Computed values

formula, space group, case, method, result, experiment
Al2Fe3Ga, P4/mmm, -, PET-OMat-S (machine-learned potential), lowest optical phonon at the zone centre (negative if imaginary) 145.2 cm⁻¹, -
Mg3La4Co2, P2/m, "neutral Mg vacancy (10-fold site), 36-atom cell", LDA, density of states within about 0.4 eV of the Fermi level 0.938 states/eV per atom, -
hcp Au, P63/mmc, -, PET-OMat-S (machine-learned potential), volume 18.0 Å³/atom, volume = 17.77 Å³/atom (diffraction)
F2O6P2Sn, P-3, -, HSE06+D3, lattice constant a 5.076 Å; lattice constant c 6.710 Å; density 3.490 g/cm³; mean distance to the nearest neighbour 1.559 Å; mean spacing of the layers 6.710 Å, -